Simulation summary

Compound, Symmetry, Case, Theory, Volume [Å³ per atom], experiment
TiGe3O8, Immm, -, DFT (PBE), 10.0, -
RuCoIrPtSi8, Pmm2, -, DFT (PBEsol), 14.5, -
Nb3Ta, Fm-3m, +1% biaxial strain in the (001) plane, DFT (PBEsol), 17.7, -
MnZn, Pm-3m, -, DFT (PBEsol), 12.7, volume 14.47 Å³/atom (diffraction)